DFT results

CAM-B3LYP gives rhombohedral LaZnAsO in R3̄m a calculated band gap Eg of 4.14 eV. Experiment gives LaZnAsO (tetragonal ZrCuSiAs-type, P4/nmm) a band gap of 1.5 eV (quoted from earlier work).
evGW0@r2SCAN gives CuCoS2 in P21/m a calculated band gap Eg of 1.24 eV.
SOGGA11 gives Cd3HgSTe3 in P3m1 (-1.5% uniaxial strain along [11-20]) a calculated band gap Eg of 0.66 eV.
DFT-r2SCAN gives hexagonal Gd2O2S in P-3m1 a calculated band gap Eg of 2.97 eV. As measured, it has an optical gap of 4.6 eV (roughly, at an unstated temperature).
PBE0-1/3 predicts that orthorhombic manganese monotelluride in Cmc2₁ has a calculated band gap Eg of 4.25 eV. Experiment gives MnTe (P63/mmc) a band gap of 1.3 eV (approximate).
PBEsol+U gives HgZnSe2 in R3m a calculated band gap Eg of 0.00 eV.
DFT-PBEsol gives cubic aluminum orthoniobate in F4̄3m (on the lattice of AlVO4) a calculated band gap Eg of 5.29 eV.
DFT-HSE06 gives cubic Rh₂ZnAl in Fm3̄m (-1% uniaxial strain along [001]) a calculated band gap Eg of 0.00 eV.
SCAN gives trigonal PdAuNiSn₂ in P3m1 (+1% biaxial strain in the (10-10) plane, other dimensions held) a calculated band gap Eg of 0.00 eV.
DFT-r2SCAN predicts that rhombohedral ordered Mg₀.₂₅Cd₀.₇₅S₀.₂₅Se₀.₇₅ in R3m (+1% biaxial strain in the (0001) plane) has a calculated band gap Eg of 1.40 eV.
DFT-PBEsol predicts that BaYSe2F in P4/mmm (-1% biaxial strain in the (001) plane) has a calculated band gap Eg of 1.41 eV.
r2SCAN+D3(BJ) predicts that monoclinic Si₂Se₂SO in C2 has a calculated band gap Eg of 3.01 eV.
DFT-HSE06 predicts that monoclinic ordered In₀.₈Al₀.₂Sb₀.₆P₀.₄ in Cm (-0.5% biaxial strain in the (001) plane) has a calculated band gap Eg of 0.74 eV.
DFT-HSE06 predicts that rhombohedral ordered ScZn₀.₇₅Mg₀.₂₅ in R3̄m has a calculated band gap Eg of 0.00 eV.
DFT (LDA) gives tetragonal SrCuSbF in P4/nmm a calculated band gap Eg of 0.00 eV.
DFT-PBEsol predicts that tetragonal ordered Ga₀.₅Al₀.₅Sb in I4̄2d has a calculated band gap Eg of 0.73 eV.
rVV10 gives rhombohedral BiScSeTe₂ in R3̄m a calculated band gap Eg of 0.60 eV.
DFT-HSE06 gives monoclinic CsRb₂Ir₃S₆ in Cm (-1% biaxial strain in the (001) plane) a calculated band gap Eg of 2.34 eV.
rev-vdW-DF2 gives monoclinic Ru₂Co₂Ni in P2/m a calculated band gap Eg of 0.00 eV.
BLYP gives trigonal ordered W₀.₅Mo₀.₅Si₂C₃ in P3m1 a calculated band gap Eg of 0.00 eV.
WC gives trigonal ordered Ba₀.₅Ca₀.₅ in P3̄m1 a calculated band gap Eg of 0.00 eV.
BLYP gives tetragonal YPdZnGe₂ in I4̄m2 a calculated band gap Eg of 0.00 eV.
DD-r2SCANH predicts that triclinic RbLi₂InBrCl₅ in P1 has a calculated band gap Eg of 7.04 eV.
B1WC gives beta-moly disilicide (+2.4% biaxial strain in the (10-10) plane) a calculated band gap Eg of 0.76 eV.